DFT results

Ga3YN4 (space group #65), with the lattice vectors of YSc3N4 / DFT (PBE) / lowest zone-centre optic mode frequency (negative when imaginary) -259.8 cm^-1
YTe (space group #187) / DFT (PBEsol) (remark: without LO-TO splitting) / highest Γ-point phonon frequency 183 cm^-1
TaW7 (space group P2/m), -2.25% uniaxial strain along [001], other dimensions held / PET-OMat-S (machine-learned potential) / energy relative to the unstrained structure 12.37 meV atom⁻¹ / axial stress under uniaxial loading (tensile positive) -11.04 GPa
TiPbSr2O6 (space group #225) / r2SCAN meta-GGA / density 6.482 g cm⁻³ / mean nearest-neighbour (NN) spacing 2.150 Å / unit cell dimension a 8.140 Å / ⟨d⟩ from the Ti site to its 6 NNs 1.946 Å
GaSc3N4 (space group #65) / HSE06 hybrid DFT / calculated minimum direct band gap 1.613 eV
GaInS2, ultrathin sheet / r2SCAN meta-GGA (remark: without LO-TO splitting) / highest Γ-point phonon frequency 329 cm^-1
VNbN2 (space group #156), ε_[1-100] = +2%, uniaxial / vdW-DF-cx (remark: doubtful: the average over energy may be far from the value at the Fermi level itself, and can even change the other way) / electronic DOS in a window of about ±0.2 eV centered on the Fermi energy 0.560 states/eV per atom
Al2BiLaO6 (space group #132) / DFT (PBE) / volume 11.1 A^3/atom
zinc-blende BP (space group F-43m), -4.5% uniaxial strain along [111], other dimensions held / DFT (PBEsol) (remark: without LO-TO splitting) / highest Γ-point phonon frequency 875 cm^-1; vs experiment: unstrained BP (zinc blende, F-43m): highest zone-centre phonon 794 cm⁻¹ (300 K, Raman scattering)
Sn2TiSe6, ultrathin sheet / DFT (PBEsol) / work function Φ 5.72 eV
MnNi (space group #166), -1.5% (0001) biaxial strain / DFT-LDA / unit cell dimension a 2.364 Å / length of lattice vector c 12.14 Å / density 9.635 g cm⁻³ / mean nearest-neighbour (NN) spacing 2.364 Å / shortest Mn–neighbor distance in the first coordination shell 2.364 Å / longest Mn bond length in the first coordination shell 2.441 Å
SrPbTi2O6 (space group P4/mmm), -2.4% biaxial strain in the (001) plane / DFT (PBE) / strain component in the direction normal to (001) 1.933 %
SiIn (space group #119) / r2SCAN+D3(BJ) / electronic DOS in a window of about ±0.2 eV centered on the Fermi energy 0.435 states/eV per atom / Fermi-surface average of vF 10.69 10⁵ m/s
VPtNi (space group Imm2), -2.4% biaxial strain in the (010) plane / DFT (PBE) / longest Ni bond length in the first coordination shell 2.648 Å / strain component in the direction normal to (010) 3.156 %
t-Te, ε_[1-100] = +1%, uniaxial / r2SCAN+D4 / energy relative to the unstrained structure 0.169 meV atom⁻¹ / axial stress under uniaxial loading (tensile positive) 0.152 GPa
HgKRbO2 (space group #107) / DFT (PBE) / volume 24.4 A^3/atom